First-principles data

zinc blende cadmium(II) telluride was studied in revPBE, where its volume equals 37.4 Å3/atom. When it is measured, the volume is 34.01 Å³/atom (diffraction).

rubidium hexafluorozirconate (Rb2ZrF6) in P-3m1, trigonal was studied in HSE06+D3 (remark: the highest of several in any direction), where its zone-centre longitudinal optic mode frequency equals 590 cm⁻¹.

Ag2BaS4Sn in I222, orthorhombic (structure from r2SCAN relaxation) was studied in LAK, where its calculated electronic band gap equals 1.14 eV. In the lab, Ag2BaS4Sn (I222) shows a band gap of 1.77 eV (powder, UV-Vis-NIR diffuse reflectance).

LuNi2B2C in I4/mmm was studied in AM05, where its C33 equals 327 GPa, its C44 equals 59.5 GPa and its C66 equals 155 GPa. Measurements on it find a C33 of 306.8 GPa (77 K, ultrasonic phase method), a C44 of 59.7 GPa (77 K, ultrasonic phase method) and a C66 of 157.1 GPa (77 K, ultrasonic phase method).

KO10V4 in Cmcm, orthorhombic was studied in BLYP (remark: it relaxed far from the starting structure), where its local spin moment on V equals 0.18 μB.

Within revTPSS, spinel MnO4V2 is found to have a ΔEf of -2.08 eV/atom.

Within HSE06 hybrid DFT, P2S8Zn3 in P-4n2, tetragonal (structure from r2SCAN relaxation) is found to have a calculated direct gap Eg^dir of 3.46 eV. Experimentally, it has a band gap of 3.12 eV (optical).

1T-chromium ditelluride was studied in PBE0, where its volume equals 26.4 Å3/atom.

Within revTPSS, rubidium iron molybdate (RbFeMo2O8) in P-3m1, trigonal is found to have a volume of 18.2 Å3/atom.

CsCl-type RhY was studied in GGA-PBEsol, where its local spin moment on Rh equals 0.00 μB.

AlInP2 in I-42d, tetragonal was studied in rVV10, where its ΔEf equals -0.45 eV/atom.

Heusler MnRh2Sn in Fm-3m, cubic was studied in r2SCAN+rVV10, where its ΔEf equals -0.62 eV/atom.